Within HSE06 hybrid DFT, Ga4GeS4 [Pa-3] is found to have a calculated E_g of 2.8 eV.

Within HSE06 hybrid DFT, InAsO3 [R3m, rhombohedral] is found to have a calculated E_g of 4.3 eV.

ordered CdGe0.5Si0.5P2 [I-4, tetragonal] was studied in r2SCAN meta-GGA, where its calculated E_g equals 1.6 eV.

Within r²SCAN+rVV10, K3GdI6 [P21/c, monoclinic] is found to have a calculated E_g of 2.7 eV.

Within DD-r²SCANH with spin-orbit coupling, bismuth magnesium titanate [P21/c, monoclinic] is found to have a calculated E_g of 3.2 eV.

LaAg3S3 [R-3, rhombohedral] was studied in HSE06 hybrid DFT, where its calculated E_g equals 2.2 eV.

Within r2SCAN meta-GGA, ZrNiIn [P-62m, hexagonal] is found to have a calculated E_g of 0.0 eV.

EuB2S4 [P21/c, monoclinic] was studied in HSE06 hybrid DFT, where its calculated E_g equals 2.9 eV.

SrW2O6 [C2/m, monoclinic] (start: r²SCAN) was studied in GW (G₀W₀@r²SCAN), where its calculated E_g equals 3.1 eV.

Within HSE06 hybrid DFT, Ba2InOsO6 [Fm-3m, cubic] is found to have a calculated E_g of 2.4 eV.

Within HSE06 hybrid DFT, cubic double perovskite Sr2AlSbO6 is found to have a calculated E_g of 4.1 eV.

Cu2CdSiSe3S [Cm, monoclinic] was studied in DD-r²SCANH with spin-orbit coupling, where its calculated E_g equals 1.7 eV.

Within an optimally tuned hybrid with spin-orbit coupling, BGGS [P1, triclinic] is found to have a calculated E_g of 4.4 eV. Experiment gives BaGa2GeS6 (alloy, R3) a band gap of 3.23 eV.

AgZnGaTe3 [I-42d, tetragonal] was studied in DD-r²SCANH with spin-orbit coupling, where its calculated E_g equals 1.2 eV.

BaMg2O3 [Immm, orthorhombic] was studied in DD-r²SCANH with spin-orbit coupling, where its calculated E_g equals 6.0 eV.

Within r2SCAN meta-GGA, Al2Ge2O7 [C2/c, monoclinic] is found to have a calculated E_g of 4.4 eV.